First-principles data

According to revPBE+D3, YbFe<sub>2</sub>O<sub>4</sub> (R-3m, rhombohedral) (remark: D3 may have made this false) has a spin moment of Yb of 0.47 μB, a spin moment of Fe of 3.34 μB and a spin moment of O of 0.17 μB.
According to HSE06+D3, LiYbW2O8 (P2/c) has a spin moment of Yb of 0.98 μB.
At the BEEF-vdW level, YbP (ytterbium monophosphide) (Fm-3m, cubic) shows a spin moment of Yb of 0.00 μB. In experiments on it, the ordered moment is 0.79 μB (for Yb).
At the DFT-r2SCAN level, YbAs (ytterbium arsenide) (Fm-3m, cubic) shows a spin moment of Yb of 0.47 μB. In experiments on it, the ordered moment is 0.82 μB (for Yb).
According to rev-vdW-DF2, Yb2CdS4 (Fd-3m) has a spin moment of Yb of 0.45 μB.
At the PBE0 level, zircon-type ytterbium orthovanadate shows a spin moment of Yb of 0.99 μB.
According to r2SCAN+D4, double perovskite Sr<sub>2</sub>YbNbO<sub>6</sub> has a spin moment of Yb of 0.94 μB.
According to r2SCAN+D4, NaYbS<sub>2</sub> (R-3m, rhombohedral) has a spin moment of Yb of 0.77 μB.
According to rVV10, YbAgGe (P-62m, hexagonal) has a spin moment of Yb of 0.00 μB. When it is measured, the ordered moment is 1.62 μB (for Yb, neutron diffraction).
According to DFT (LDA), NaYbP<sub>2</sub>S<sub>6</sub> (P-1, triclinic) has a spin moment of Yb of 0.51 μB.
According to revTPSS, YbPO4 (I41/amd) has a spin moment of Yb of 0.87 μB.
At the B3LYP level, Ba<sub>2</sub>YbTaO<sub>6</sub> (Fm-3m, cubic) shows a spin moment of Yb of 0.98 μB.
At the HSEsol level, orthoferrite ytterbium ferrite shows a spin moment of Yb of 0.98 μB and a spin moment of Fe of 3.95 μB.
According to revTPSS, pyrochlore ytterbium titanate has a spin moment of Yb of 0.84 μB. In the lab, Yb2Ti2O7 (Fd-3m) shows an ordered moment of 0.87 μB (for Yb, neutron powder diffraction).
At the vdW-DF2 level, monoclinic KYbW shows a spin moment of Yb of 0.84 μB.
According to RPBE, KYbSiS<sub>4</sub> (P2<sub>1</sub>, monoclinic) has a spin moment of Yb of 0.54 μB.